We ran LDA (VWN) on orthorhombic Cd1 Mg1 S1 Se1 in Pmm2 and found that its calculated bandgap energy is 1.33 eV.

When hexagonal Al1 Ga1 In2 O6 in P-6m2 (biaxial ε∥ = -1.5%, (0001) plane) is calculated with PBE, the E(ε) − E(0) is 5.238 meV/atom and the ⟨σ∥⟩ (tension positive) is -4.833 GPa.

We ran PBEsol on orthorhombic Cr1 Li1 O4 Ti1 in Imma (biaxial ε∥ = +1.6%, (010) plane) and found that its longest center-to-vertex distance in the Cr coordination polyhedron is 1.998 Å and its out-of-plane strain ε⊥ for the (010) orientation is -0.904 %.

We ran LDA on cubic perovskite CsSrF3 and found that its cell volume per atom is 20.1 Å³/atom.

When tetragonal Pt1 Si5 W2 in P4/mmm is calculated with PW91 (remark: doubtful: it includes the strain energy of another functional's geometry), the heat of formation is 0.30 eV per atom.

We ran PET-OMat-S (machine-learned potential) on VCrSi2 in P21 and found that its bulk modulus K is 175 GPa.

We ran PBE on cubic Si in Ia-3 (pressure: 1.5 GPa) and found that its frequency of the lowest Γ-point optical mode (negative values denote imaginary frequencies) is 154.5 cm⁻¹.

When ceria (CeO2) in Fm-3m (+1.5% biaxial strain in the (111) plane, other dimensions held) is calculated with PBEsol (remark: without LO-TO splitting), the highest Γ-point phonon frequency is 415 cm⁻¹. In experiments on unstrained CeO2 (cubic fluorite, Fm-3m), the highest zone-centre phonon is 464 cm⁻¹ (ceramic, 300 K, Raman scattering).

When Ga5P2As3 in Imm2 (-2% uniaxial strain along [010]) is calculated with HSE06@PBE, the calculated bandgap energy is 1.77 eV. Experiment gives unstrained GaAs0.6P0.4 (alloy, F-43m) a band gap of 1.91 eV (300 K).

When orthorhombic Ge1 O8 Si2 Sn1 in Cmmm (pressure: 15 GPa) is calculated with HSE06@PBE, the calculated direct band gap is 5.244 eV.

When Sn2GeSiO8 in Cmmm (-1% biaxial strain in the (010) plane) is calculated with PBEsol, the longest center-to-vertex distance in the O coordination polyhedron is 2.082 Å and the out-of-plane strain ε⊥ for the (010) orientation is 0.250 %.

When trigonal In4 S1 Se3 in P3m1 is calculated with GW (G0W0@PBE), the calculated bandgap energy is 0.96 eV.

We ran PBE on monoclinic O2 V1 in P2_1/c and found that its cell volume per atom is 9.4 Å³/atom. Experimentally, O2 V1 (P21/c) has a volume of 9.84 Å³/atom (diffraction).

We ran MACE-MPA-0 (machine-learned potential) on cubic Al2 Ni1 in Fm-3m and found that its speed of sound (longitudinal, polycrystalline) is 6.562 km s⁻¹, its transverse sound velocity vt of the polycrystalline aggregate is 3.546 km s⁻¹ and its Debye temperature from elastic constants is 475.6 K.

When trigonal Mo1 S3 Se1 W1 in P3m1 (sheared by +6.75% between the [1-100] and [11-20] axes) is calculated with PBE+D3(BJ), the mean nearest-neighbour distance is 2.401 Å, the d_min(Se–first shell) is 2.495 Å and the longest center-to-vertex distance in the Se coordination polyhedron is 2.543 Å.

We ran PET-MAD-S 1.6+D3(BJ) (machine-learned potential) on rutile SnO2 in P42/mnm and found that its frequency of the lowest Γ-point optical mode (negative values denote imaginary frequencies) is 113.8 cm⁻¹.

We ran HSE06 on trigonal S in P3_121 and found that its calculated bandgap energy is 2.73 eV. In the lab, S (Fddd) shows a band gap of 2.5 eV.

We ran PBE on FeNi3S8 in R-3 and found that its N(E) within ~0.4 eV of EF is 0.695 states/eV per atom.

We ran PBEsol on tetragonal Te2 Tl1 Y1 in I4/mcm (lattice fixed to that of ScTlTe2) and found that its calculated bandgap energy is 0.60 eV.

When hexagonal Ba1 Bi1 Li1 in P-62m ([0001] axis strained uniaxially by -1%) is calculated with PBE+D3, the cell volume per atom is 33.9 Å³/atom.

When tetragonal Ca2 Cl2 Cu1 O2 in I4/mmm (biaxial ε∥ = +1%, (001) plane) is calculated with LDA, the unit-cell edge length a is 3.821 Å, the c lattice constant is 14.36 Å, the theoretical density is 3.907 g/cm^3, the mean nearest-neighbour distance is 2.278 Å, the d_min(Cu–first shell) is 1.910 Å and the longest center-to-vertex distance in the Cu coordination polyhedron is 1.910 Å. When unstrained Ca2 Cl2 Cu1 O2 (tetragonal K2NiF4-type, I4/mmm) is measured, a = 3.867, c = 15.041 Å (300 K, diffraction).

We ran rev-vdW-DF2 on trigonal Se2 Ta1 Te2 W1 in P3m1 (biaxial ε∥ = +2%, (0001) plane) and found that its N(E) within ~0.2 eV of EF is 0.519 states/eV per atom, its E(ε) − E(0) is 9.308 meV/atom and its ⟨σ∥⟩ (tension positive) is 3.161 GPa.

We ran r²SCAN on L11 PtCo (remark: not the ground state) and found that its net spin moment is 0.00 μB/atom. In experiments on PtCo (P4/mmm), the net moment is 1.2 μB/atom.

We ran SevenNet-l3i5+D3(BJ) (machine-learned potential) on rhombohedral As1 Na3 Se3 in R3c and found that its frequency of the lowest Γ-point optical mode (negative values denote imaginary frequencies) is 52.99 cm⁻¹.

We ran PBEsol on rock-salt TaC in Fm-3m and found that its bulk modulus K is 345 GPa. Experimentally, it has a bulk modulus of 283 GPa (rock salt, single crystal, from measured single-crystal elastic constants).

We ran PBEsol on hexagonal Co3 Ir1 in P-6m2 and found that its net spin moment is 1.25 μB/atom.

We ran Stillinger-Weber (force field) on trigonal S5 Se3 Zn8 in P3m1 and found that its single-crystal elastic constant C44 is 30.74 GPa.

When hexagonal Li1 Sn1 Sr1 in P6_3/mmc (biaxial ε∥ = +1%, (0001) plane) is calculated with PBEsol (remark: doubtful), the N(E) within ~0.4 eV of EF is 0.215 states/eV per atom.

We ran PBE on rhombohedral Al2 La1 O6 Sb1 in R3 and found that its heat of formation is -2.67 eV per atom.

When Ca7La in P-6m2 (-2% biaxial strain in the (0001) plane) is calculated with PBEsol, the calculated bandgap energy is 0.00 eV.

When tetragonal Al8 Fe4 Th1 in I4/mmm ([110] axis strained uniaxially by -0.75%) is calculated with MACE-MPA-0 (machine-learned potential), the cell volume per atom is 15.0 Å³/atom.

We ran PBE+D3(BJ) on orthorhombic Al1 B5 P6 in Amm2 (pressure: 6 GPa) and found that its cell volume per atom is 14.2 Å³/atom.